Crystal; Space group; Case; Functional; Mean atomic volume [Å³ per atom]; measured
Mg3GeS4; I-42m; -; WC; 23.7; -
LiCuGa2O4; P-6m2; -; WC; 11.0; -
BaSr3AsSe2I; Pm; -; PET-OMat-S+D3(BJ) (machine-learned potential); 33.6; -
Nb2ZnC; P6_3/mmc; (10-10) biaxial strain, ε = +1%; DFT (r2SCAN); 14.7; -
BiInO3; Pnma; -; DFT (LDA); 13.5; volume = 13.99 Å³/atom (diffraction)
CaIrRuGe2; I-4m2; -; hybrid DFT (HSE06); 17.9; -
Y4As3Sb; Cmmm; -; PET-OMat-S (machine-learned potential); 26.0; -
Rb2ZrCl6; R-3; (11-20) biaxial strain, ε = +1.2%; r2SCAN+D3(BJ)-ATM; 29.2; unstrained Rb2ZrCl6 (Fm-3m): volume = 29.29 Å³/atom (diffraction)
La3TlIn; Imm2; -; PET-OMAD-S (machine-learned potential); 30.6; -
AsCl2Br; P1; -; r2SCAN+D3(BJ); 32.1; -
PbSn2ZnSe4; Cm; -; PBEsol0+SOC; 27.1; -
Bi5SbWO12; P1; (010) biaxial strain, ε = +1.5%; CHGNet 0.3.0 (machine-learned potential); 16.2; -
Mo2Nb3N5; P-6m2; -; mBEEF; 10.4; -
BaBePH; P3m1; -; DFT (LDA); 16.4; -
MgCdSi2Sb4; I-4; -; AM05; 30.1; -
LaYPS; R3m; -; DFT-PBEsol; 23.3; -
W3Ge2Si4; C222; -; SevenNet-l3i5 (machine-learned potential); 14.3; -
GaSnSb; P-3m1; -; DFT (LDA); 29.7; -
TiTaNb2; F-43m; -; r2SCAN+SOC; 17.8; -
Sr2WO5; C2/c; -; hybrid DFT (HSE06); 14.7; -
YNbSe4; C2/c; (010) biaxial strain, ε = -1%; hybrid DFT (HSE06); 24.4; -
Mg2PdO4; Cmmm; -; DFT-PBEsol; 10.9; -
K3O4F; I4/mmm; -; hybrid DFT (HSE06); 17.7; -
ScRhCuAu; Pmmm; -; r2SCAN+SOC; 15.2; -